HfV3O6 [R-3] | PET-MAD-S 1.6 (machine-learned potential) | mean atomic volume: 12 Å^3/atom
intermetallic Ni$_6$Al$_5$Sn [Cmmm] | MACE-MPA-0 (machine-learned potential) | min. optical phonon freq. at Γ (imag. as negative): 75.10 cm⁻¹
intermetallic La$_5$Ag$_4$Al [P4/mmm] | PET-OMAD-S (machine-learned potential) | enthalpy of formation: -0.4 eV atom⁻¹
intermetallic Pd$_3$Co$_3$Pt$_2$Ni$_2$ [P4mm] | MACE-MPA-0 (machine-learned potential) | mean atomic volume: 13 Å^3/atom
Pb$_5$Mg$_2$Se$_2$Te$_5$ [R3m], +0.5% biaxial strain parallel to (0001) | HSE06 hybrid DFT | calculated minimum vertical band gap: 0.985 eV | elastic strain energy: 0.330 meV atom⁻¹ | avg. in-plane stress (+ = tension): 0.357 GPa
MgMnTeO$_6$ [P312], under 6 GPa | GGA-PBEsol (remark: not the ground state) | m$_h$* (harmonic average over directions): 2.800 m0 | maximum spin magnetic moment on a single atom: 2.626 Bohr magnetons | E$_{MAE}$ (easy axis > 0): 0.014 meV atom⁻¹ | uniaxial magnetocrystalline anisotropy constant K$_u$ (positive for easy axis): 0.219 MJ/m³ | atomic orbital magnetic moment (most magnetic element): -0.020 Bohr magnetons
scheelite-type lead(II) tungstate, uniaxially strained by -0.5% along [001] | HSE06 hybrid DFT | calculated band-gap energy: 4.5 eV [experiment: unstrained PbWO4 (I41/a): band gap = 4.7 eV (thermoluminescence and photocurrent)]
Cs$_2$RbAsF$_6$ [Fm-3m], -1.2% biaxial strain parallel to (110) | r2SCAN meta-GGA | mean atomic volume: 21 Å^3/atom
LiLa$_2$AgO$_2$S$_2$ [P-4m2] | HSE12s | calculated band-gap energy: 3.5 eV
intermetallic Pd$_3$InSn$_2$ [P-6m2], under 4 GPa | LAK | mean density of states in a window of roughly ±0.2 eV centred on E$_F$: 0.412 states/eV per atom
elemental silicon (Si) [C2/m], +3.6% biaxial strain parallel to (010) | HSE06 hybrid DFT (remark: without LO-TO splitting) | highest phonon wavenumber at q = 0 (without LO–TO splitting): 514 cm⁻¹ [experiment: unstrained Si (diamond, Fd-3m): highest zone-centre phonon = 520.2 cm⁻¹ (single crystal, 298 K, Raman scattering)]
Cs2AuAs [Cmcm] | GGA-PBEsol | bulk elastic modulus: 18 GPa
RuPt3Al4 [P4/mmm] | GGA-PBEsol | mean atomic volume: 14 Å^3/atom
potassium nickel chloride (K$_2$NiCl$_5$) [I4mm] | DFT-LDA | magnetization M: 0.1 Bohr magnetons per atom
intermetallic Mo$_4$RhPt [F-43m] | PET-OMat-S (machine-learned potential) | enthalpy of formation: 0.2 eV atom⁻¹
stannite Cu2HgSnTe4, +1.5% biaxial strain in the (100) plane | r2SCAN meta-GGA | mean atomic volume: 31 Å^3/atom
magnesium manganese arsenide (Mg$_6$MnAs$_2$) [P-62m], uniaxially strained by -0.75% along [0001] | GGA-PBEsol | mean atomic volume: 20 Å^3/atom
hafnium titanium rhodium silicide (Hf$_3$TiRh$_4$Si$_4$) [Cm] | PET-OMAD-S (machine-learned potential) | Voigt–Reuss–Hill shear modulus: 85.45 GPa | Hill-averaged Young's modulus: 221.4 GPa | maximum phonon frequency at Γ (simulation cell): 404.3 cm⁻¹ | energy relative to the ordered Pm structure: 1.214 meV atom⁻¹ | VRH Poisson's ratio: 0.295 | longitudinal sound speed in the polycrystalline material: 5.383 km/s
strontium indium tin oxide (SrIn$_2$SnO$_6$) [R-3] | HSE06 hybrid DFT | electron effective mass m*: 0.34 m0
MgBe3Ge4P8 [C2], -2.25% biaxial strain in the (001) plane, other dimensions held | HSE06 hybrid DFT (remark: doubtful) | electron effective mass m*: 0.33 m0
magnesium cadmium beryllium telluride (MgCdBe$_2$Te$_4$) [P3m1] | HSE06 hybrid DFT | bulk elastic modulus: 46 GPa
C$_{12}$H$_4$I$_4$Se$_2$S$_4$ [P-1], under 4 GPa | DFT-LDA | calculated band-gap energy: 0.0 eV
cobalt dichloride (CoCl$_2$) [Fm-3m] | rev-vdW-DF2 (remark: not the ground state) | magnetization M: 1.0 Bohr magnetons per atom
ordered Si$_{0.5}$Ge$_{0.25}$Sn$_{0.25}$ [Pmm2] | DFT-LDA | min. optical phonon freq. at Γ (imag. as negative): 71.68 cm⁻¹